Formula; Symmetry; System; Theory; Remark; Result; experiment
orthorhombic CHf2Si; Pmn21; -; DFT (PBEsol); -; "mass density 10.65 g/cm^3; mean nearest-neighbour distance 2.348 Å; a 3.211 Å; b-axis length 7.077 Å; c-axis lattice parameter 5.450 Å; average distance from the Hf site to the atoms in its nearest-neighbour shell 2.465 Å"; -
paramontroseite O2V; -; (010) plane strained biaxially by +1.2%; HSE12s; -; mean atomic volume 10.8 Å³/atom; unstrained O2V (Pnma): volume = 11.21 Å³/atom (diffraction)
monoclinic Ba2Ga4Se3Te5; Pm; -; BEEF-vdW; -; "hole effective mass mh* harmonically averaged over directions 0.702 m_0; enthalpy of mixing ΔH_mix from the Cccm end members BaGa2Te4 and BaGa2Se4 11.90 meV/atom"; -
tetragonal Ir3Ru; I4/mmm; -; hybrid DFT (HSE06); -; "DOS within ~0.2 eV of EF 0.703 states/eV per atom; mean Fermi speed 8.052 10⁵ m/s"; -
triclinic CaGe2O5; -; (100) in-plane biaxial strain of +2%, no out-of-plane cell relaxation; DFT (PBEsol); -; average in-plane normal stress (+ tensile, − compressive) 6.225 GPa; -
LaPtSn2Si; I4mm; -; MS1; -; mean atomic volume 22.6 Å³/atom; -
RbAgSe; P63/mmc; -; DFT (r2SCAN); -; hole effective mass mh* harmonically averaged over directions 0.167 m_0; -
rhombohedral N4Zr3; R-3m; -; DFT (r2SCAN); -; "a 3.435 Å; c-axis lattice parameter 25.36 Å; mass density 6.339 g/cm^3; mean nearest-neighbour distance 2.152 Å"; N4Zr3 (phase not stated): density = 5.9 g/cm³
RbLi2F3; I4/mmm; -; PET-MAD-S 1.6+D3(BJ) (machine-learned potential); -; "softest optical mode frequency at q = 0 (negative if unstable) 121.6 cm-1; directionally averaged lattice thermal conductivity κL at room temperature 4.258 W/mK; κl,avg (300 K, no isotope scattering) 4.277 W/mK"; -
Sr2CN2F2; P-3m1; -1% uniaxial strain along [1-100]; optB88-vdW; without LO-TO splitting; highest-frequency Γ mode without LO–TO splitting 2073 cm-1; -
tetragonal BaCaY4; P4/mmm; -; DFT (PBEsol); -; ΔHf 0.12 eV per atom; -
orthorhombic Ni2PdPtV2; Pmm2; (100) plane strained biaxially by -1%; CHGNet 0.3.0 (machine-learned potential); -; "strain energy per atom 1.606 meV/atom; average in-plane normal stress (+ tensile, − compressive) -1.881 GPa"; -
cubic Co2GaGe; Fm-3m; -; DFT (PBEsol); -; Debye characteristic temperature from elastic data 376.1 K; -
trigonal Bi4Cl3IS4; P3m1; -; rVV10; doubtful; hole effective mass mh* harmonically averaged over directions 1.018 m_0; -
trigonal Cl6CsGeTl; P312; -; evGW@r2SCAN; -; calculated Eg^dir 4.376 eV; -
2H-CuO2Y; -; (10-10) plane strained biaxially by +1.6%; DFT (r2SCAN); without LO-TO splitting; highest-frequency Γ mode without LO–TO splitting 706 cm-1; -
tetragonal CGe4Si5; I-4m2; -; PET-OMAD-S (machine-learned potential); without LO-TO splitting; highest-frequency Γ mode without LO–TO splitting 543 cm-1; -
hexagonal Ga2Rh3Y; P6/mmm; -; DFT (r2SCAN); doubtful; DOS within ~0.2 eV of EF 0.550 states/eV per atom; -
orthorhombic AlAsBiIn; P2221; -; PET-MAD-S 1.6 (machine-learned potential); -; softest optical mode frequency at q = 0 (negative if unstable) 37.53 cm-1; -
VWMoRu; F-43m; -; hybrid DFT (HSE06); -; "DOS within ~0.2 eV of EF 0.716 states/eV per atom; mean Fermi speed 4.361 10⁵ m/s"; -
tetragonal P4SiTl2Zn; I-42m; -; B3LYP+SOC; -; softest optical mode frequency at q = 0 (negative if unstable) 57.55 cm-1; -
rhombohedral BGa2InP4; R3m; (0001) plane strained biaxially by -0.5%; hybrid DFT (HSE06); -; mean atomic volume 19.2 Å³/atom; -
monoclinic AlAsGa2In2P4; Cm; -; DFT (PBEsol); -; mean atomic volume 22.6 Å³/atom; -
Cd2C3; C2/m; -; DFT (r2SCAN); -; "mass density 5.729 g/cm^3; mean nearest-neighbour distance 1.709 Å; a 6.799 Å; b-axis length 3.970 Å; c-axis lattice parameter 6.141 Å; lattice parameter β (conventional cell) 114.2 °"; -